Calculated properties

[RPBE] Sc4Bi2O [I4/mmm, tetragonal], (0 0 1) slab: adsorption energy of intact N2 (RPBE) = -0.40 eV
[r²SCAN+rVV10] half-Heusler PrNiBi: ρ = 9.41 g/cc, energy above the lowest-energy combination of other phases = 88 meV/atom
[DFT (r2SCAN)] Fe2GaB2 [Pmmn, orthorhombic]: average volume per atom = 9 A^3/atom
[DFT (r2SCAN)] Zr2TaPbC2 [P63/mmc, hexagonal]: formation energy per atom = -0.8 eV per atom
[HSE06+D3] tetradymite-type Bi2TeSe2: average volume per atom = 29 A^3/atom; vs experiment: volume = 29.43 Å³/atom (diffraction)
[hybrid DFT (HSE06)] Li2C2 [Immm]: calculated band gap E_g = 4.7 eV
[r²SCAN, harmonic] Ti3O4 [I4/mmm, tetragonal]: r2SCAN frequency of the lowest optical mode at Γ (negative values denote imaginary frequencies) = 106 cm^-1, highest optical phonon frequency at the Gamma point calculated with r2SCAN without LO/TO splitting = 531 cm^-1, ω_min at cell-doubling q-points (r2SCAN, negative if imaginary) = 94 cm^-1, frequency of the most unstable phonon mode from r2SCAN (negative, or 0 if all modes are stable) = 0 cm^-1, highest r2SCAN phonon frequency = 570 cm^-1, r2SCAN phonon frequency averaged over all modes = 370 cm^-1
[DFT (r2SCAN)] Pd5B2 [C2/c], (100) surface: specific surface energy = 1.6 J m-2